TiTaC2 (space group P4/mmm, No. 123) by PBEsol => volume 10.5 Å³ per atom
CoPt2Ni (space group Pmmm) by PBEsol => volume 12.9 Å³ per atom
ordered Hf0.8Zr0.2C (space group I4/mmm, No. 139), +0.75% (001) biaxial strain by PBE => volume 12.8 Å³ per atom
CaHfCo5Ni5 (space group Cmm2, No. 35) by MACE-MPA-0 (machine-learned potential) => volume 13.4 Å³ per atom
Ga2NAs (space group Cm, No. 8) by PET-MAD-S 1.6 (machine-learned potential) => volume 16.4 Å³ per atom
Pb3ZrNb2O9 (space group P4/mmm), -2% biaxial strain in the (001) plane by PET-OMat-S (machine-learned potential) => volume 13.8 Å³ per atom
NbSe2 (space group Pa-3, No. 205), under 3 GPa pressure by PBEsol => volume 20.5 Å³ per atom [observed: NbSe2 (P-6m2) at ambient pressure: volume 21.56 Å³/atom (diffraction)]
CaAgAs (space group P63/mmc, No. 194) by MACE-MPA-0 (machine-learned potential) => volume 22.7 Å³ per atom [observed: CaAgAs (P-62m): volume 21.32 Å³/atom (diffraction)]
hexagonal close-packed Ti by LDA => volume 16.2 Å³ per atom [observed: volume 17.66 Å³/atom (diffraction)]
WO3 (space group Pm-3m, No. 221) by PET-OMat-S (machine-learned potential) => volume 14.3 Å³ per atom [observed: WO3 (P21/c): volume 13.22 Å³/atom (diffraction)]
In2WO6 (space group P42/mnm, No. 136), -1% (001) biaxial strain by PET-MAD-S 1.6 (machine-learned potential) => volume 12.1 Å³ per atom
wurtzite InN by vdW-DF-cx => volume 15.6 Å³ per atom [observed: volume 15.39 Å³/atom (diffraction)]
SnSSe (space group Pc, No. 7) by PBEsol => volume 29.2 Å³ per atom
B20 RuSi by WC => volume 13.0 Å³ per atom
WNbO4 (space group Cmmm, No. 65), +3% (001) biaxial strain by PET-MAD-S 1.6 (machine-learned potential) => volume 11.9 Å³ per atom
Li2ZnCdP2 (space group P-4m2), +2% uniaxial strain along [100] by PBE => volume 17.7 Å³ per atom